crystal & symmetry & system & functional & remark & result & experiment \\
\hline
SrIr2Si2 & I4/mmm & no spin & r2SCAN & - & energy of formation -0.96 eV per atom & - \\
tetragonal ZnLiCsTe$_2$ & I-4m2, no. 119 & - & r2SCAN+rVV10 & - & energy of formation -1.05 eV per atom & - \\
La2B2C3 & C2/m & no spin & r2SCAN & - & volume 16.3 Å³ per atom & - \\
Sc12Co6Al & Im-3 & temperature: 300 & Boltzmann equation in r2SCAN & without scattering by electrons or spins; metallic, and in good metals electrons carry most of the heat; the lattice part leaves out scattering by electrons, so may be too high & mean lattice thermal conductivity at 300 K by the Boltzmann equation in r2SCAN 2.58 W/(m K); lattice thermal conductivity in its worst direction at 300 K by the Boltzmann equation in r2SCAN 2.58 W/(m K); ratio of the best direction's lattice thermal conductivity to the worst's at 300 K by the Boltzmann equation in r2SCAN 1.00 & - \\
wolframite-type WMgO$_4$ & P2/c, no. 13 & - & AFQMC on cohesion (against r2SCAN) & - & correction by AFQMC to the cohesive energy -0.01 eV per atom & - \\
monoclinic Al$_2$Ca$_3$O$_6$ & C2/m, no. 12 & - & AFQMC on cohesion (with the RPA's size correction) & - & cohesive energy by AFQMC 5.732 eV per atom; share of the cohesive energy that comes from correlation 31 % & - \\
antiperovskite MgCo3C & Pm-3m & (110) surface & r2SCAN & - & surface energy 2.32 J/m² & - \\
Sc3TaN4 & Cmmm & - & r2SCAN & - & bulk modulus 248 GPa & - \\
HfZrSeS5 & Pm & - & r2SCAN+rVV10 & - & net moment 0.00 μB per atom & - \\
cubic PaCsO$_3$ & Pm-3m, no. 221 & - & HSE06 & - & volume 17.2 Å³ per atom & - \\
cubic Mo$_2$MgO$_4$ & Fd-3m, no. 227 & - & G0W0 from HSE06 & - & least direct gap within one spin by G0W0 from HSE06 3.13 eV; splitting of the conduction edge between the spins by G0W0 from HSE06 0.00 eV; band gap by G0W0 from HSE06 3.13 eV; splitting of the valence edge between the spins by G0W0 from HSE06 0.00 eV & - \\
hexagonal Ru$_3$Co & P-6m2, no. 187 & - & PBEsol+DMFT at 600 K with a fixed double counting, paramagnetic & - & paramagnet's gap by DMFT 0.0 eV; mass enhancement by DMFT 1.58; electronic heat capacity coefficient γ by DMFT, per formula unit 18.4 mJ/(mol K²); largest instantaneous local moment along one axis by DMFT 1.62 μB; paramagnet's largest lasting local moment along one axis by DMFT 0.59 μB & - \\
KC3O5N4H & P-1 & - & HSE06 & - & computed band gap 3.84 eV & - \\
rhombohedral Mo$_2$Zr$_2$C$_3$ & R-3m, no. 166 & - & r2SCAN & - & density 7.64 g/cm³; energy above competing phases 73 meV/atom; cohesive energy 7.05 eV/atom; states at Fermi level 0.44 per eV per atom & - \\
thiospinel Cr$_2$MgS$_4$ & - & - & classical Monte Carlo in a field (on HSE06's couplings and r2SCAN's moments) & - & peak entropy change in 5 T per volume 30.1 mJ/(cm³ K); peak entropy change in 5 T 9.3 J/(kg K) & - \\
rhombohedral SrBa$_2$TeO$_6$ & R-3, no. 148 & - & AFQMC on the volume (with the RPA's size correction) & - & bulk modulus by AFQMC 109.6 GPa; volume by AFQMC 15.74 Å³ per atom; correction by AFQMC to the volume -1.1 % & - \\
crednerite MnCuO$_2$ & - & - & spin-polarised G0W0 from r2SCAN & - & margin from the conduction edge up to the lowest empty d level by G0W0 from r2SCAN 0.00 eV & - \\
thortveitite-type In$_2$Ge$_2$O$_7$ & - & - & HSE06 & - & computed least direct gap 3.82 eV & band gap = 4.43 eV \\
sulvanite-type NbCu$_3$S$_4$(100) & - & - & r2SCAN+rVV10 & - & ionization potential 4.84 eV & - \\
orthorhombic ZnSrO$_2$ & Pnma, no. 62 & - & r2SCANh & - & energy of formation -2.33 eV per atom & - \\
monoclinic CaTeO$_3$ & P2$_1$, no. 4 & - & HSE06 & - & computed band gap 4.42 eV & - \\
spinel CoNi$_2$O$_4$ & Fd-3m, no. 227 & - & r2SCAN & - & largest atomic moment 2.69 μB; magnetisation 0.17 T; size of the spin polarisation at Fermi level 100 %; lead of parallel spins over the best other order -236 meV per magnetic atom & - \\
hexagonal CuTi$_5$Sb$_3$ & P6$_3$/mcm, no. 193 & - & r2SCAN & - & energy of formation -0.55 eV per atom & - \\
cubic ordered AlAs$_{0.75}$P$_{0.25}$ & P-43m, no. 215 & - & HSE06 & - & computed least direct gap 2.01 eV & - \\
pyrochlore V$_2$Y$_2$O$_7$ & - & - & G0W0 from HSE06 & - & least direct gap within one spin by G0W0 from HSE06 2.35 eV; splitting of the conduction edge between the spins by G0W0 from HSE06 0.75 eV; band gap by G0W0 from HSE06 2.18 eV; splitting of the valence edge between the spins by G0W0 from HSE06 1.27 eV & - \\
cubic ordered Cd$_{0.25}$Zn$_{0.75}$Se & P-43m, no. 215 & - & r2SCAN+rVV10 & - & energy of formation -0.79 eV per atom & - \\
double perovskite WMgBa$_2$O$_6$ & - & point defect V$_{\mathrm{O}}$ & the study of a defect (r2SCAN, against HSE06's band edges) & - & defect's formation energy in mid-gap, under the growth that favours it -0.82 eV & - \\
Ga4GeSb2Se & I-4 & - & r2SCAN & - & bulk modulus 56 GPa & - \\
orthorhombic Mg$_3$K$_2$H$_8$ & Cmmm, no. 65 & - & r2SCAN & - & mass that the first step gives off as H2 1.27 % & - \\
MnFeAl2 & P4/mmm & - & r2SCAN & - & net moment 0.00 μB per atom & MnFeAl2 (alloy, Pm-3m): saturation moment per atom = 0.4725 μB (5 K, vibrating sample magnetometry) \\
SrCu2Sn2 & C2/m & - & r2SCAN & - & density 6.72 g/cm³; energy above competing phases -2 meV/atom; cohesive energy 3.60 eV/atom; states at Fermi level 0.37 per eV per atom & - \\
Li3Pd4Bi & I4/mmm & - & r2SCAN & - & shear modulus 24 GPa; Young's modulus 66 GPa & - \\